DFT results

PBE0@PBE gives ordered Cd₀.₅Zn₀.₅Te in #156 a calculated band gap of 2.13 eV.
Experiment gives bulk CsI3 (Pnma) a band gap of 1.79 eV (single crystal). HSE06@PBE gives the (001) surface of cesium iodide CsI₃ in #62 (film 10.1 angstroms in thickness) a calculated band gap of 2.76 eV.
GLLB-SC gives In2AlGaP3As in Amm2 a calculated band gap of 1.52 eV.
mBJ gives Mo₃WSe₆Te₂ in #6 a calculated band gap of 0.83 eV.
DFT-PBEsol predicts that Cs7KF8 in Fm-3m has a calculated band gap of 5.32 eV.
GLLB-SC predicts that Sn₃HfS₄Se₄ in #6 has a calculated band gap of 0.87 eV.
HSE06@PBE gives the (010) surface of cadmium mercury zinc telluride CdHgZnTe₃ in #44 (film 4.5 angstroms in thickness) a calculated band gap of 2.30 eV.
In the lab, AlCuS2 (I-42d) shows a band gap of 3.5 eV (chalcopyrite). DFT-PBEsol predicts that chalcopyrite AlCuS₂ in #122 has a calculated band gap of 1.76 eV.
HSE06@PBE gives cubic Na₃SbS₄ (001) (film 14.2 angstroms in thickness) a calculated band gap of 3.13 eV.
As measured, bulk GeO2 (hexagonal, quartz type, P3121) has a band gap of 6.6 eV. DFT-PBEsol gives α-quartz GeO₂ (0001) (film 9.5 angstroms in thickness) a calculated band gap of 3.52 eV.
HSE06@PBE gives a two-dimensional structure of ordered InCl₀.₅Br₀.₅ in #38 (3 layers thick) a calculated band gap of 1.75 eV.
In experiments on ZrSiO4 (amorphous), the band gap is 6.0 eV. DFT-PBE gives reidite (ZrSiO₄) a calculated band gap of 4.37 eV.
Experimentally, bulk Te (P3121) has a band gap of 0.33 eV. HSE03 predicts that trigonal Te (0001) (film 8.0 angstroms in thickness) has a calculated band gap of 0.00 eV.
DFT-PBEsol gives α-CdSO₄ (100) (film 9.8 angstroms in thickness) a calculated band gap of 2.94 eV.
DFT-PBEsol gives the tantalum niobium tungsten carbide Ta₂NbW₃C₅ in #1 a calculated band gap of 0.00 eV.
DFT-HSE06 gives InAl₂B₃As₆ in #8 a calculated band gap of 0.86 eV.
DFT-PBEsol predicts that a (001) film of Rh2Al9 (about 9 Å thick, with Ni for the outermost Al) has a calculated band gap of 0.00 eV.
DFT-PBE predicts that a (001) film of InCl (about 9 Å thick) has a calculated band gap of 2.00 eV.
HSE06@PBE predicts that the (11-20) surface of α-LiAlO2 in R-3m (4.2 Å film) has a calculated band gap of 4.13 eV.
DFT-HSE06 predicts that the yttrium scandium aluminum nitride YScAlN₃ in #47 has a calculated band gap of 1.59 eV.
Measurements on ZnS (F-43m) find a band gap of 3.7 eV (sphalerite, 0 K). HSE06@PBE predicts that zinc blende ZnS in #216 has a calculated band gap of 3.32 eV.
HSE06@PBE gives the (100) surface of indium gallium nitride InGa₂N₃ in #36 (film 5.0 angstroms in thickness) a calculated band gap of 2.10 eV.
PBE+U gives the (110) surface of cesium nickel oxide Cs₂NiO₂ in #139 (film 9.2 angstroms in thickness) a calculated band gap of 2.47 eV.
DFT-PBEsol predicts that the (100) surface of titanium molybdenum ruthenium nitride TiMo₂RuN₂ in #44 (film 4.2 angstroms in thickness) has a calculated band gap of 0.00 eV.